{"compound": "Bi2ScIn3N6", "space_group": "C2", "system": "fixed Y2ScIn3N6 cell", "method": "LDA", "calculated minimum direct band gap [eV]": 0.464}
{"compound": "A15 trivanadium silicide", "space_group": "Pm-3n", "observed": "band gap = 0 eV (a metal, no gap)", "method": "GGA-PBE", "calculated bandgap energy [eV]": 0.00}
{"compound": "NbAlC2", "space_group": "P3m1", "method": "GGA-PBE", "volume per atom [A^3/atom]": 12.5}
{"compound": "dyscrasite (Ag3Sb)", "space_group": "Pmm2", "observed": "volume = 18.69 Å³/atom (diffraction)", "method": "GGA-PBEsol", "volume per atom [A^3/atom]": 18.9}
{"compound": "TaNbP2", "space_group": "R-3m", "method": "GGA-PBE", "mean density of states in a window of roughly ±0.2 eV centred on EF [states/eV per atom]": 0.738, "Fermi-surface average of vF [10⁵ m/s]": 6.147, "directionally averaged bare plasma frequency [eV]": 7.695, "intraband plasma energy for polarisation parallel to the basal plane [eV]": 7.693, "unscreened plasma frequency along c [eV]": 7.699, "direction-averaged resistivity scaling figure of merit (ρ0λ) [10⁻¹⁶ Ω m²]": 6.006}
{"compound": "SnGe4Si", "space_group": "P3m1", "system": "under biaxial strain of -2.25% in the (11-20) plane, other dimensions fixed", "method": "GGA-PBE", "remark": "without LO-TO splitting", "highest phonon wavenumber at q = 0 (without LO–TO splitting) [1/cm]": 382}
{"compound": "Sn", "space_group": "P63/mmc", "observed": "Sn (I41/amd): Poisson's ratio = 0.36, transverse speed of sound = 1.7 km/s; Sn (phase not stated): Knoop hardness = 7.1 kgf/mm² (polycrystal, 100 g load), longitudinal speed of sound = 3.32 km/s (bulk (plate) velocity); Sn (white): Debye temperature = 200 K (low temperature limit)", "method": "PET-OMAD-S (machine-learned potential)", "elastic stiffness coefficient c44 [GPa]": 15.49, "Poisson's ratio νH in the Hill approximation": 0.316, "empirical Vickers hardness estimate [GPa]": 2.616, "polycrystalline longitudinal sound velocity [km s⁻¹]": 3.373, "S-wave velocity of the polycrystalline material [km s⁻¹]": 1.749, "Debye temperature (elastic) [K]": 178.5}
{"compound": "InAl2P3", "space_group": "P3m1", "method": "r²SCAN", "calculated minimum direct band gap [eV]": 2.295}
{"compound": "RbCuVN2", "space_group": "P-4m2", "method": "vdW-DF-cx", "heat of formation [eV/atom]": -0.53}
{"compound": "β-TaNO", "space_group": "P21/c", "system": "+2% uniaxial strain along [100]", "method": "GGA-PBE", "longest O bond length in the first coordination shell [angstrom]": 2.157, "mean transverse normal strain [%]": -0.509}
{"compound": "Cu3Si", "space_group": "P-6m2", "method": "RPBE", "remark": "doubtful", "Fermi-surface average of vF [10⁵ m/s]": 8.348}
{"compound": "Sn4S3Se", "space_group": "Cmmm", "system": "+2.25% biaxial strain in the (001) plane", "method": "GGA-PBEsol", "strain energy Es [meV/atom]": 7.920, "average in-plane stress (σxx + σyy)/2 (tensile > 0) [GPa]": 2.289}